D024 Pt3Ti
functional: MEAM (force field)
volume per atom: 15.3 Å³ per atom
observed: Pt3Ti (P-3m1): volume = 14.61 Å³/atom (diffraction)

WSnSe4 (space group Cm)
functional: MACE-MPA-0 (machine-learned potential)
remark: doubtful: it includes the strain energy of another functional's geometry
E_f: -0.24 eV/atom